DFT-PBEsol predicts that a 2D sheet of Pt3 S2 Se3 Te1 (strained -2% along both in-plane axes) has a theoretical band-gap energy of 1.27 eV. rSCAN predicts that rutile-type iron(II) fluoride ((001) in-plane biaxial strain of +1%) has a theoretical band-gap energy of 1.12 eV. PBE+D4 predicts that Ga2 P1 Sb1 [P-4m2, tetragonal] ((001) in-plane biaxial strain of +0.5%) (remark: doubtful: the gap is so narrow that the bands may be crossed or inverted) has a theoretical band-gap energy of 0.14 eV. PBE+rVV10L gives Zr3HfO8 [P4/mmm] (at 6 GPa) a theoretical band-gap energy of 3.43 eV. DFT-r2SCAN predicts that Al1 Ga2 N4 Y1 [Pm, monoclinic] ((001) in-plane biaxial strain of +1.6%) has a theoretical band-gap energy of 1.69 eV. HSE06@PBE predicts that Br2 I1 Na1 Sn1 [P4/mmm, tetragonal] has a theoretical band-gap energy of 0.58 eV. DFT-PBE predicts that O6 Sr2 Ti1 Zr1 [P4/mmm, tetragonal] (at p = 6 GPa) has a theoretical band-gap energy of 1.91 eV. GW (G₀W₀@PBE) gives wurtzite magnesium oxide (same cell size and shape as ZnO) a theoretical band-gap energy of 5.89 eV. Experiment gives unstrained MgO (Fm-3m) a band gap of 7.77 eV (reflectance). HSEsol gives Cr1 Hf1 N3 Zr1 [P3m1, trigonal] a theoretical band-gap energy of 0.00 eV. HSE06@PBE predicts that Mo1 Se4 W1 [P-6m2, hexagonal] has a theoretical band-gap energy of 1.32 eV. When Mo0.5W0.5Se2 (monolayer, P63/mmc) is measured, the optical gap is 1.65 eV (monolayer, 12 K, photoluminescence). HSE06+D3(BJ) gives S1 Se3 Si2 [C2, monoclinic] a theoretical band-gap energy of 3.32 eV. DFT-HSE06 gives Ca1 F6 Sr2 [Immm, orthorhombic] (at p = 15 GPa) a theoretical band-gap energy of 10.02 eV. BLYP predicts that Ca1 O2 Zn1 [Cm, monoclinic] has a theoretical band-gap energy of 2.04 eV. PBE0 gives In4 S5 Se1 [C2, monoclinic] ((010) in-plane biaxial strain of +2.4%) (remark: doubtful: the step to a band edge, which was taken from another method's bands, may not hold here) a theoretical band-gap energy of 1.37 eV. DFT-PBE predicts that tin dioxide [P4₂/nmc, tetragonal] has a theoretical band-gap energy of 1.06 eV. When SnO2 (rutile, P42/mnm) is measured, the band gap is 3.7 eV (0 K). DFT-PBEsol gives SmMn2Si2 [I4/mmm] (-2% biaxial strain in the (001) plane) a theoretical band-gap energy of 0.00 eV.